DFT results

Crystal & Symmetry & System & Theory & Remark & Heat of formation [eV per atom] & expt. \\
\hline
Sr₃Bi₄ & Fdd2 & - & DFT (PBE) & - & -0.7 & - \\
InCuF₂Cl₂ & P4mm & - & PBE+D3(BJ) & - & -1.3 & - \\
ordered Mg₀.₂₅Zn₀.₇₅S & P3m1 & - & DFT (PBE) & - & -0.9 & - \\
ordered Hg₀.₅Zn₀.₅Se & C2/m & - & rev-vdW-DF2 & - & -0.2 & - \\
MgAg₂ & P6₃/mmc & - & PET-OMat-S (machine-learned potential) & - & -0.1 & - \\
Cs₂SnGeBr₆ & P4/mmm & - & WC & doubtful: it includes the strain energy of another functional's geometry & -1.4 & - \\
HfZr₂TiO₈ & Cm & - & WC & - & -3.5 & - \\
lithium disilicate & Ccc2 & - & DFT (PBE) & - & -2.6 & formation enthalpy = -2560 kJ/mol (powder, 298.15 K, hydrofluoric acid solution calorimetry) \\
GaAlPAs & R3m & - & DFT (PBEsol) & - & -0.4 & - \\
ScGaAl4N6 & Cm & - & DFT (PBE) & doubtful: it includes the strain energy of another functional's geometry & -1.4 & - \\
Cu₂In₂S₃Se & C2 & - & MS2 & doubtful: it includes the strain energy of another functional's geometry & -0.5 & - \\
lutetium pyrosilicate & Fd-3m & - & DFT (PBEsol) & - & -3.2 & - \\
Ge₂Bi₂Te₅ & R3m & - & AM05 & doubtful: it includes the strain energy of another functional's geometry & -0.2 & Ge2Bi2Te5 (P-3m1): formation enthalpy = -210 kJ/mol (powder, 298 K, EMF of concentration cells) \\
Li₂VSe₂ & I222 & - & DFT (PBEsol) & - & -0.8 & - \\
magnesium tin nitride & P-4m2 & - & PET-OMat-S (machine-learned potential) & - & -0.4 & - \\
Ca₂MnB₂O₆ & P2₁/c & - & PBE+U & - & -3.0 & - \\
PbZnTe2 & R3m & - & r2SCAN meta-GGA & - & -0.4 & - \\
W₂CoNi & Pmmm & - & DFT (PBE) & - & 0.0 & - \\
KNaPdH4 & I-4m2 & - & DFT (PBE) & - & -0.3 & - \\
Nb₂Ta₂CN₃ & Cmmm & - & PET-MAD-S 1.6 (machine-learned potential) & - & -1.1 & - \\
6H-silicon carbide & - & relaxed from P63mc & SCAN & doubtful: it includes the strain energy of another functional's geometry & -0.3 & formation enthalpy = -65.2 kJ/mol (6H, 298 K) \\
MnNbO₄ & I-4m2 & - & DFT (PBE) & - & -2.2 & - \\
ordered GaP₀.₂₅As₀.₇₅ & Pc & - & MACE-MPA-0 (machine-learned potential) & - & -0.4 & - \\
HfMoO₅ & Pmn2₁ & - & DFT-LDA & doubtful: it includes the strain energy of another functional's geometry & -2.8 & - \\